DFT results

Calculations on scheelite-type barium molybdate in I41/a with DD-RSH-CAM yield a calculated widest gap in the density of states around EF of 7.671 eV and a calculated gap between the highest occupied and lowest unoccupied levels of 7.671 eV. Experimentally, BaMoO4 (I41/a) has an optical gap of 4.43 eV (at an unstated temperature, by optical absorption, on a single crystal).

With HSE, we obtain for Pt substituting for Rh in CuRhSiS4 in Imma (1 in 4) a calculated widest gap in the density of states around EF of 1.218 eV and a calculated gap between the highest occupied and lowest unoccupied levels of 0.000 eV.